First-principles data

1. La2IrAgZn (space group P-1), neutral Zn-on-La antisite (3-fold site), 30-atom cell, from the pure elements: r2SCAN formation energy 1.51 eV
2. Pb2SnSe3 (space group Cmmm), (010) surface, 9.1 Å film: HISS calculated smallest direct gap 0.844 eV [experimental value: Pb2SnSe3 (alloy, Fm-3m): band gap 0.1 eV (film, doped, 2 K, infrared Landau-level magneto-spectroscopy)]
3. (100) orthorhombic ordered Mg0.5Zn0.5Se surface (space group Pmn2_1, No. 31), 6.1 Å slab: PBEsol electron affinity 3.53 eV
4. Rh3Mg2Ga (space group P4/mmm): r2SCAN volume 14.3 Å³ per atom
5. (100) tetragonal Mg2Ir2Si surface (space group P4/mbm, No. 127), 6.1 Å slab: HSE06 work function 3.92 eV
6. (001) orthorhombic Mg2LaPd surface (space group Cmcm, No. 63), 12.4 Å slab: HSE06 density of states within about 0.2 eV of the Fermi level 0.363 states/eV per atom
7. trigonal Ca9Bi3N2 (space group P-3m1, No. 164), neutral C interstitial defect, 28 atoms/cell: r2SCAN density of states within about 0.4 eV of the Fermi level 0.094 states/eV per atom
8. trigonal Ta4Nb4CN3 (space group P3m1, No. 156): HISS density of states within about 0.4 eV of the Fermi level 0.334 states/eV per atom
9. Ba4TeSe3 (space group Im-3m): MS-PBEl (remark: doubtful: the cell and its end members may not have kept one structure) energy of mixing from BaTe and BaSe in the Pm-3m structure 25.80 meV/atom
10. (110) cubic Sr2AuBi surface (space group Fm-3m, No. 225), 11.1 Å slab: HSE12s ionization potential 3.24 eV
11. (111) cubic CdO surface (space group Pm-3n, No. 223), 3.6 Å slab: LDA electron affinity 4.62 eV
12. tetragonal Mg2WRh3 (space group P4/mmm, No. 123), Sn dopant on a Mg site, on 1 of 8 sublattice sites: r2SCAN lattice constant a 2.921 Å, lattice constant c 10.42 Å, mean distance from the doped site to its 12 nearest neighbours 2.780 Å, change in volume per atom 0.849 %
13. orthorhombic Pt3Ni4 (space group Immm, No. 71): WC density of states within about 0.2 eV of the Fermi level 1.494 states/eV per atom, spin polarisation near the Fermi level -61.10 %, largest spin moment on one atom 0.711 μB
14. NiAg8 (space group I4/mmm), Pd substituting for Ag (next to 10 Ag and 2 Ni), 1 in 24: HSE06 substitution energy -0.36 eV
15. tetragonal TaMo8 (space group I4/mmm, No. 139): PBEsol density of states within about 0.2 eV of the Fermi level 0.555 states/eV per atom, shear modulus (Hill average) 124.8 GPa, Young's modulus (Hill average) 325.0 GPa, elastic constant C11 485.3 GPa, elastic constant C12 168.3 GPa, elastic constant C13 166.7 GPa
16. Na2BeGeSe4 (space group I-4), Bi substituting for Ge, 1 in 4: r2SCAN lattice constant a 6.573 Å, lattice constant c 9.302 Å, mean distance from the doped site to its 4 nearest neighbours 2.716 Å, change in volume per atom 3.872 %
17. monoclinic Ga3PAsSb (space group Pm, No. 6), Cd dopant on a Ga site (site 6 of 6), on 1 of 12 sublattice sites: LDA calculated gap between filled and empty levels 0.000 eV
18. 1T-NbSe2 (space group P-3m1), Ni substituting for Nb, 1 in 9: r²SCAN+rVV10 density of states within about 0.4 eV of the Fermi level 0.503 states/eV per atom
19. (110) monoclinic Pb5SnS6 surface (space group P2/m, No. 10), 7.2 Å slab: PBEsol electron affinity 4.09 eV
20. (110) tetragonal IrNiCu2 surface (space group P4mm, No. 99), 3.7 Å slab: PBEsol+SOC net magnetic moment 0.26 μB per atom
21. rhombohedral MgZn6Se5Te2 (space group R3m, No. 160), Fe dopant on a Zn site (site 2 of 6), on 1 of 18 sublattice sites: r²SCAN+rVV10 calculated widest gap near the Fermi level 0.522 eV, calculated gap between filled and empty levels 0.522 eV
22. WMo (space group P4/nmm), neutral H interstitial, 32-atom cell, W-rich: PET-MAD-S 1.6 (machine-learned potential) formation energy 0.66 eV
23. trigonal CdIn15Se16 (space group P3m1, No. 156): r²SCAN+D3(BJ) lattice constant a 8.093 Å, lattice constant c 16.53 Å
24. (100) orthorhombic PbHg4Se5 surface (space group Imm2, No. 44), 6.6 Å slab: HISS electron affinity 4.06 eV
25. tetragonal MgPd2Ga (space group P4/mmm, No. 123), neutral antisite Ga on the Mg sublattice, 32-site supercell, all Δμ = 0 relative to the elemental phases: r²SCAN+rVV10 formation energy 0.34 eV
26. (010) monoclinic Ba2Ir2BGe2 surface (space group C2/m, No. 12), 6.4 Å slab: r2SCAN work function 3.06 eV
27. CaRh2GaSi (space group I4mm): PBEsol volume 17.1 Å³ per atom
28. (10-10) hexagonal CaVGe3 surface (space group P6_3/mmc, No. 194), 15.9 Å slab: HSE06 calculated band gap 0.00 eV
29. alpha-ThCl4: PET-OMat-S (machine-learned potential) formation energy -2.39 eV per atom [experimental value: formation enthalpy -1186.8 kJ/mol, or -2.4601 eV/atom (tetragonal, 298 K)]
30. rhombohedral KYTe2 (space group R-3m, No. 166), Sb dopant on a Te site, on 1 of 14 sublattice sites: LDA (remark: doubtful: it includes the strain energy of another functional's geometry) substitution energy 2.21 eV
31. (110) cubic LiNi2Si surface (space group Fm-3m, No. 225), 7.7 Å slab: r2SCAN surface energy 1.37 J/m²
32. (110) tetragonal AgCu7 surface (space group P4/mmm, No. 123), 9.2 Å slab: HSE06 work function 4.18 eV